First-principles data

Q: What does PBEsol give for ordered In0.5Ga0.5As0.75Sb0.25 (No. 160)?
A: The a is 4.227 Å, the c is 41.74 Å, the density is 5.519 g/cm^3, the avg. NN distance rNN is 2.544 Å, the minimum first-shell distance around As is 2.461 Å and the maximum first-shell As–neighbour separation r_max is 2.615 Å.

Task: estimate the HSE06@PBE result for a free-standing 2D crystal of ordered In0.75Ga0.25Se0.75S0.25 (in-plane strain: +2.4%, biaxial).
Answer: calculated E_gap 2.2 eV

Task: estimate the rev-vdW-DF2 result for Tl2CaC2 (No. 164).
Answer: formation energy 0.9 eV/atom

Q: What does PBEsol give for GeSi5C5Sn (No. 8)?
A: The a is 12.29 Å, the b lattice parameter is 3.231 Å, the c is 7.912 Å, the density is 4.287 g/cm^3, the avg. NN distance rNN is 1.962 Å and the β (conventional cell) is 105.1 °.

Task: estimate the MACE-MPA-0 (machine-learned potential) result for Hf2CAl (No. 44) (remark: without LO-TO splitting).
Answer: highest-frequency Γ mode without LO–TO splitting 358 cm⁻¹

Q: What does PBEsol give for rutile GeO2 (P42/mnm) (started as Pnnm)?
A: The minimum optical phonon frequency ω_min at the Γ point (imaginary modes negative) is 151.3 cm⁻¹, the one-third of the trace of the high-frequency dielectric tensor is 4.404 and the directionally averaged long-wavelength refractive index is 2.099.
In experiments on it, the electronic permittivity is 4.4 (along c) and the refractive index is 2.05 (tetragonal, rutile).

Q: What does MS2 give for Si2N2O (No. 36)?
A: The electron effective mass is 0.45 m_0.

Q: What does PBEsol give for ZnCaMgO3 (No. 156)?
A: The total (electronic + ionic) dielectric constant is 8.

Task: estimate the PBEsol result for InSc5N6 (No. 10).
Answer: hole effective mass (harmonic mean over directions) 0.431 m_0

Task: estimate the LDA result for Sr2N (No. 166).
Answer: cell volume per atom 28 Å³/atom

Task: estimate the LDA result for NiAs-type NiTe (No. 194) ([0001] axis strained uniaxially by -2%) (remark: without LO-TO splitting).
Answer: highest-frequency Γ mode without LO–TO splitting 244 cm⁻¹

Q: What does LDA give for ordered Ge0.1Si0.9 (No. 160) (remark: doubtful: it includes the strain energy of another functional's geometry)?
A: The formation energy is 0.0 eV/atom.

Q: What does r²SCAN+D4 give for HInO2 (Pmn21) (-1.2% biaxial strain in the (001) plane) (remark: doubtful)?
A: The hole effective mass (harmonic mean over directions) is 1.405 m_0.

Task: estimate the PBEsol result for Al2CuPt (No. 164).
Answer: formation energy -0.5 eV/atom

Q: What does GW (G0W0@PBE) give for ordered Ga0.5Al0.5N (No. 31)?
A: The calculated E_gap is 4.4 eV.

Task: estimate the PET-OMAD-S+D3(BJ) (machine-learned potential) result for ScInO3 (R3c) (+0.75% biaxial strain in the (10-10) plane).
Answer: strain energy 1.021 meV per atom and mean in-plane normal stress in the tension-positive convention 1.764 GPa

Task: estimate the PBE result for AlIn (P4/mmm).
Answer: minimum optical phonon frequency ω_min at the Γ point (imaginary modes negative) 100.4 cm⁻¹

Q: What does LDA give for ReMo2WS8 (No. 25)?
A: The N(E) within ~0.4 eV of EF is 0.265 states/eV per atom.

Q: What does PET-MAD-S 1.6 (machine-learned potential) give for ZnCoAsBr (No. 160) ((0001) plane strained biaxially by +2.4%, remaining dimensions unchanged)?
A: The strain energy is 7.574 meV per atom and the mean in-plane normal stress in the tension-positive convention is 2.421 GPa.

Q: What does PBE give for BaCaMgTeO6 (F-43m) (on the lattice of BaSrMgTeO6)?
A: The calculated minimum vertical band gap is 2.073 eV.

Q: What does PBE+D3(BJ) give for AlGa2As3 (No. 156) (same cell size and shape as Ga2AlP3)?
A: The electron effective mass is 0.33 m_0.

Task: estimate the GFN1-xTB (tight binding) result for TiO2 (No. 227) (+1.2% (001) biaxial strain).
Answer: cell volume per atom 21 Å³/atom
Experiment gives unstrained TiO2 (P42/mnm) a volume of 10.41 Å³/atom (diffraction).

Q: What does PBEsol give for HfZrSO (P3m1)?
A: The calculated E_gap is 0.0 eV.

Q: What does vdW-DF-C09 give for H12CuGeN2O6 (No. 2) (same cell size and shape as H12CuSnN2O6)?
A: The magnetic moment per atom is 0.0 μB/atom.